First-principles data

thortveitite-type Mg2As2O7 [C2/m], Bi substituting for As, 1 in 6 by HSE06+D3(BJ)-ATM → computed widest gap near the Fermi level 3.606 eV, computed gap between filled and empty levels 3.606 eV
SrHfO3 [Pnma] by DFT-HSE06 → computed widest gap near the Fermi level 5.853 eV, computed gap between filled and empty levels 5.853 eV; vs observed: SrHfO3 (Pnma): band gap = 6.1 eV (film, spectroscopic ellipsometry)
layered alpha-lithium aluminum oxide by PBE+D3 → computed widest gap near the Fermi level 6.479 eV, computed gap between filled and empty levels 6.479 eV
InGaPAs [No. 24], Cd incorporated on the In sublattice (CdIn), Cd doping level: 25% by DFT-PBE → computed widest gap near the Fermi level 0.227 eV, computed gap between filled and empty levels 0.000 eV
diamond cubic silicon [No. 227] by AM05 → computed widest gap near the Fermi level 0.548 eV, computed gap between filled and empty levels 0.548 eV; vs observed: band gap = 1.11 eV (cubic)
VAsO5 [Pmn21], P substituting for As, 1 in 4 by PBE+D3(BJ) → computed widest gap near the Fermi level 1.467 eV, computed gap between filled and empty levels 1.467 eV
In3AlN4 [R3m], neutral N vacancy (site 3 of 4), 32-atom cell by DFT-PBE → computed widest gap near the Fermi level 0.643 eV, computed gap between filled and empty levels 0.000 eV
SnGeO4 [I-4m2], Bi substituting for Sn, 1 in 5 by WC (remark: doubtful: the moment doesn't fit the electron count, so bands are partly filled on this k-mesh) → computed widest gap near the Fermi level 0.845 eV, computed gap between filled and empty levels 0.000 eV
In2SeS [P-6m2], Hg substituting for In (next to 1 In and 3 Se), 25% Hg by r2SCAN+rVV10 → computed widest gap near the Fermi level 0.293 eV, computed gap between filled and empty levels 0.000 eV
ilmenite-type manganese metagermanate by PBEsol+U → computed widest gap near the Fermi level 2.081 eV, computed gap between filled and empty levels 2.081 eV
AlSb (aluminum antimonide) [No. 156], biaxially strained by +1% in the (0001) plane by PBE+D3 → computed widest gap near the Fermi level 0.800 eV, computed gap between filled and empty levels 0.800 eV; vs observed: unstrained AlSb (phase not stated): band gap = 1.6 eV (indirect, approximate absorption edge, optical absorption)
La2Y2N3F3 [No. 6], Sr incorporated on the La sublattice (SrLa) (next to 4 F and 3 N), Sr doping level: 25% by DFT-PBEsol → computed widest gap near the Fermi level 1.198 eV, computed gap between filled and empty levels 0.000 eV
HfZrGe2O8 [No. 82], neutral Ge vacancy (VGe) (site 1 of 2), calculated in a cell of 24 atoms by HSE06@PBE → computed widest gap near the Fermi level 3.360 eV, computed gap between filled and empty levels 1.988 eV, net spin moment of the cell 4 μB, largest spin moment on one atom 0.430 μB
K3Au3Sb2 [R-3m], neutral Sb vacancy, 32-atom cell by DFT-HSE06 → computed widest gap near the Fermi level 0.980 eV, computed gap between filled and empty levels 0.171 eV, largest spin moment on one atom 0.020 μB
Cd5HgTe6 [No. 156], neutral Te vacancy (VTe) (site 5 of 6), calculated in a cell of 36 atoms by WC → computed widest gap near the Fermi level 0.430 eV, computed gap between filled and empty levels 0.430 eV
GeBrI [P3m1] by DFT-HSE06 → computed widest gap near the Fermi level 2.785 eV, computed gap between filled and empty levels 2.785 eV
Mg2CdZn2O5 [No. 8] by HSE06@PBE → computed widest gap near the Fermi level 1.880 eV, computed gap between filled and empty levels 1.880 eV
Ga4Al3As6Sb [No. 119], C incorporated on the As sublattice (CAs) (site 3 of 3), C doping level: 16.7% by DFT-PBEsol → computed widest gap near the Fermi level 0.352 eV, computed gap between filled and empty levels 0.000 eV
W2Mo2SeS7 [Cm], neutral S vacancy (site 1 of 7), 24-atom cell by DFT-HSE06 → computed widest gap near the Fermi level 1.060 eV, computed gap between filled and empty levels 1.060 eV
KNbCl6 (potassium hexachloroniobate(V)) [No. 4], Zr incorporated on the Nb sublattice (ZrNb), substituted fraction x = 1/4 by PBE+D3(BJ) → computed widest gap near the Fermi level 2.095 eV, computed gap between filled and empty levels 0.000 eV
SnGe3Se4 [Pm], neutral Se vacancy (site 4 of 4), 32-atom cell by HSE06@PBE → computed widest gap near the Fermi level 0.837 eV, computed gap between filled and empty levels 0.837 eV
CsLaS2 [No. 166] by DFT-PBEsol → computed widest gap near the Fermi level 2.360 eV, computed gap between filled and empty levels 2.360 eV
ordered Sn0.1Si0.9 [No. 8] by PBE0 → computed widest gap near the Fermi level 1.135 eV, computed gap between filled and empty levels 1.135 eV
Cs2TiCl6 [Fm-3m], O substituting for Cl, 1 in 24 by PBE0 → computed widest gap near the Fermi level 3.040 eV, computed gap between filled and empty levels 1.127 eV, net spin moment of the cell 1 μB, largest spin moment on one atom 0.390 μB; vs observed: Cs2TiCl6 (Fm-3m): optical gap = 2.54 eV (film, optical absorption onset)